According to DFT-r2SCAN, InLi₃O₂ [Cmme, #67] has a mean density of states in a window of roughly ±0.4 eV centred on EF of 0.145 states/eV per atom.
According to PBE+D3(BJ), wurtzite magnesium selenide [P6₃mc, #186] has a C33 of 70.78 GPa, a C44 of 13.54 GPa, a ν_VRH of 0.371, an aggregate compressional wave velocity VP of 4.588 km/s, a transverse wave speed cT in a polycrystalline solid of 2.079 km/s and a Debye temperature ΘD from the average sound velocity of 234.3 K.
According to DFT (LDA), VTiCN [P4/mmm, #123] (shear strain of +1.2% between the [001] and [110] directions) has a mean density of states in a window of roughly ±0.2 eV centred on EF of 0.512 states/eV per atom, an average Fermi velocity of 5.029 10⁵ m/s, an energy difference ΔE with respect to the unstrained lattice of 0.834 meV atom⁻¹ and a shearing stress (τ) of 2.522 GPa.
At the DFT-r2SCAN level, PbSb [P6/mmm, #191] shows a density of 8.955 g/cc, a mean distance to the closest neighbouring atom of 3.207 Å, a cell length a of 3.314 Å, a c lattice constant of 6.413 Å and an average Pb-site bond length (8 nearest neighbors) of 3.287 Å.
At the rigid-ion Morse (force field) level, MgZn2O3 [P3m1] shows an atomic volume of 11.8 Å³/atom.
According to DFT-PBEsol, Ti₂TaMoSi₄ [Pmm2, #25] (ε_biax = +1.5% in the (001) plane, all other strains zero) has a mean density of states in a window of roughly ±0.2 eV centred on EF of 0.478 states/eV per atom, an energy difference ΔE with respect to the unstrained lattice of 9.218 meV atom⁻¹ and an average of the two in-plane principal stresses (tension taken as positive) of 5.994 GPa.
At the DFT-PBE level, indium pyrosilicate [Fd3̄m, #227] shows an electron effective mass m* of 0.26 m_e.
According to DFT-r2SCAN, Pd₂As [Cmc2₁, #36] (biaxially strained by +0.75% in the (001) plane) has a mean density of states in a window of roughly ±0.4 eV centred on EF of 0.358 states/eV per atom, an energy difference ΔE with respect to the unstrained lattice of 0.670 meV atom⁻¹ and an average of the two in-plane principal stresses (tension taken as positive) of 1.002 GPa.
According to DFT-PBEsol, SmPd2Al2 [I4/mmm] (on the lattice of SmPd2Ga2) has a net magnetization of 1.21 μB/atom.
According to SevenNet-l3i5 (machine-learned potential), Si₂CO₆ [C2, #5] (at 4 GPa) has an atomic volume of 10.2 Å³/atom.
Experiment gives HfO2 (phase not stated) a smallest direct gap of 5.9 eV. At the WC level, hafnium(IV) oxide [Pca2₁, #29] shows a calculated minimum direct energy gap of 4.686 eV.
According to WC, Y2Ga3N5 [Immm] has a calculated minimum direct energy gap of 0.247 eV.
At the WC level, TiTaC₂ [Pmmn, #59] (shear strain of +3% between the [001] and [100] directions) shows a mean density of states in a window of roughly ±0.2 eV centred on EF of 0.307 states/eV per atom.
According to PET-OMAD-S (machine-learned potential), KYAg₁₀ [P6/mmm, #191] (uniaxially strained by +1.6% along [11̄00]) has an atomic volume of 20.3 Å³/atom.
According to DFT-r2SCAN, an ultrathin sheet of hafnium(IV) sulfide (remark: without LO-TO splitting) has a highest Γ-point phonon frequency of 326 cm-1.
In the lab, unstrained SrAg2Si2 (I4/mmm) shows a volume of 20.11 Å³/atom (diffraction). According to PET-MAD-S 1.6 (machine-learned potential), SrAg2Si2 [I4/mmm] (+1% biaxial strain in the (001) plane) has an atomic volume of 20.5 Å³/atom.
At the PET-OMat-S (machine-learned potential) level, In₂BiBr [Imm2, #44] (remark: doubtful: it relaxed to a cell whose proportions differ from the given one's by over 8%; without LO-TO splitting) shows a highest Γ-point phonon frequency of 146 cm-1.
At the DFT-PBE level, tetragonal K2SnCl6 [P4/mnc] (-1.5% uniaxial strain along [001]) shows an electron effective mass m* of 0.68 m_e.
According to GW (G₀W₀@PBE), zinc-blende Si₀.₅Ge₀.₅ (biaxially strained by -1.6% in the (110) plane) has a calculated minimum direct energy gap of 2.624 eV.
According to PET-OMat-S (machine-learned potential), ordered Ta₀.₂₅Nb₀.₇₅As₀.₅P₀.₅ [Cm, #8] (remark: without LO-TO splitting) has a highest Γ-point phonon frequency of 364 cm-1.
According to DFT (LDA), HfTi₂V₃N₆ [C2/m, #12] (uniaxially strained by -2% along [001]) has a mean density of states in a window of roughly ±0.4 eV centred on EF of 0.564 states/eV per atom.
At the DFT (LDA) level, Mn₂SbPSe₆ [R3, #146] shows a net magnetization of 0.80 μB/atom.
At the PET-OMat-S (machine-learned potential) level, ordered Mg₀.₅Cd₀.₅Se₀.₅Te₀.₅ [Pmm2, #25] shows a formation energy of -0.79 eV/atom.
According to PET-OMat-S (machine-learned potential), InGaAl2O6 [Cm] (+3% biaxial strain in the (010) plane) has an energy difference ΔE with respect to the unstrained lattice of 19.26 meV atom⁻¹ and an average of the two in-plane principal stresses (tension taken as positive) of 8.849 GPa.
At the PET-MAD-S 1.6 (machine-learned potential) level, Zn₂Hg₄S₃Te₃ [P3m1, #156] shows a C44 of 14.35 GPa.
At the DFT-HSE06 level, an ultrathin sheet of vanadium(III) oxide bromide (strained +4% along both in-plane axes) shows a largest local magnetic moment (spin contribution) of 1.569 μ_B.
At the DFT-PBE level, ordered Cd₀.₅Zn₀.₅Te [P3m1, #156] shows an orientationally averaged effective hole mass (harmonic average) of 0.174 m_e.
According to GW (G₀W₀@PBE), ordered MoSe₀.₅Te₁.₅ [P3m1, #156] (remark: doubtful) has a calculated band-gap energy of 0.87 eV.
Measurements on unstrained SiC (α (2H), P63mc) find a density of 3.18 g/cm³ (single crystal, whiskers). Measurements on unstrained SiC (α, wurtzite, P63mc) find a = 3.081, c = 5.039 Å. At the DFT-PBEsol level, wurtzite carborundum (uniaxially strained by -1% along [112̄0]) shows a cell length a of 3.075 Å, a c lattice constant of 5.055 Å, a density of 3.237 g/cc, a mean distance to the closest neighbouring atom of 1.877 Å, a smallest first-neighbour distance of carbon of 1.877 Å and a first-shell C bond distance (max.) of 1.897 Å.
According to DFT-PBE, TiMoAl₂ [P3m1, #156] has a density of 5.055 g/cc, a mean distance to the closest neighbouring atom of 2.776 Å, a cell length a of 2.878 Å, a c lattice constant of 27.16 Å and an average Mo-site bond length (12 nearest neighbors) of 2.834 Å.
According to MACE-MPA-0 (machine-learned potential), HgSiBi₂ [P3m1, #156] has a C44 of 3.36 GPa, a ν_VRH of 0.453, an aggregate compressional wave velocity VP of 2.057 km/s, a transverse wave speed cT in a polycrystalline solid of 0.601 km/s and a Debye temperature ΘD from the average sound velocity of 61.77 K.
According to DFT-PBEsol, HfOSe [F4̄3m, #216] has an atomic volume of 17.0 Å³/atom.